Computed values

1. As2PbSn in #160: LDA (remark: doubtful: the gap is so narrow that the bands may be crossed or inverted) computed direct gap Eg,dir 0.239 eV
2. wurtzite cadmium(II) oxide: r²SCAN (remark: doubtful: the gap is so narrow that the bands may be crossed or inverted) computed direct gap Eg,dir 0.051 eV; vs measured: CdO (Fm-3m): smallest direct gap = 2.29 eV (polycrystal, optical, degenerate n-type, annealed at 1000 C, Burstein-shifted, photocurrent spectroscopy)
3. InN6Sc4Y in #12: PBE computed direct gap Eg,dir 1.512 eV
4. N2NbRb in #166: PBE0@PBE computed direct gap Eg,dir 3.127 eV
5. GeSe2Sn in #8: HSE06@PBE computed direct gap Eg,dir 0.279 eV
6. LiBiO2 in P4mm, +4.5% biaxial strain in the (100) plane, other dimensions held: PBE0@PBE (remark: doubtful: the step to a band edge, which was taken from another method's bands, may not hold here) computed direct gap Eg,dir 3.160 eV
7. AlGa3O6 in #146: revTPSS computed direct gap Eg,dir 3.579 eV; vs measured: Al0.5Ga1.5O3 (alloy, monoclinic beta, C2/m): band gap = 5.15 eV (film, XPS energy loss onset)
8. Rb2SiBrI5 in I4mm: B3LYP computed direct gap Eg,dir 1.262 eV
9. BiCa4OP in #107: PBEsol computed direct gap Eg,dir 1.195 eV
10. niobium dioxide in #88, -0.8% uniaxial strain along [001]: PBEsol (remark: doubtful: the gap is so narrow that the bands may be crossed or inverted) computed direct gap Eg,dir 0.433 eV
11. antifluorite magnesium stannide in #225, at 4.5 GPa: PBE0 computed direct gap Eg,dir 3.140 eV; vs measured: Mg2Sn (Fm-3m) at ambient pressure: smallest direct gap = 1.2 eV
12. Ga4I7 in R-3m, on the lattice of Ga4Br7: HSE06@PBE computed direct gap Eg,dir 1.510 eV
13. Al2GaInSe6 in #6: PBEsol+D3 computed direct gap Eg,dir 0.768 eV
14. MgNbO6Ta in #113, -1.6% uniaxial strain along [001]: r²SCAN computed direct gap Eg,dir 2.878 eV
15. α-cristobalite SiO2 in P41212: HSE06@PBE computed direct gap Eg,dir 7.261 eV; vs measured: SiO2 (P42/mnm): optical gap = 8.75 eV (single crystal, 290 K, optical absorption threshold)
16. magnesium metatitanate in #99: HSE06 computed direct gap Eg,dir 4.930 eV; vs measured: MgTiO3 (R-3): band gap = 3.7 eV (298 K)
17. LuAuSn in F-43m: r²SCAN (remark: doubtful: the gap is so narrow that the bands may be crossed or inverted) computed direct gap Eg,dir 1.050 eV
18. chalcopyrite zinc germanium arsenide, +4.5% biaxial strain in the (001) plane: HSE03 computed direct gap Eg,dir 0.344 eV; vs measured: unstrained ZnGeAs2 (I-42d): band gap = 1.15 eV
19. tribarium tungstate in #148, +1.6% biaxial strain in the (0001) plane: PBE0@PBE computed direct gap Eg,dir 5.379 eV
20. BaTiO3 in Pm-3m, on the lattice of SrTiO3: HSE06 computed direct gap Eg,dir 3.307 eV; vs measured: unstrained BaTiO3 (Pm-3m): band gap = 3.41 eV (thermal gap from high-temperature equilibrium conductivity (above 600 C), conductivity minimum vs PO2)
21. Ge5Si7 in #156: HSE06@PBE computed direct gap Eg,dir 0.965 eV
22. YInGa2N4 in R3m: LDA computed direct gap Eg,dir 1.239 eV
23. MgZnSi2O6 in R3: PBEsol computed direct gap Eg,dir 4.696 eV
24. CdF8Mg3 in #65, +1.5% uniaxial strain along [100]: PBE0@PBE computed direct gap Eg,dir 8.204 eV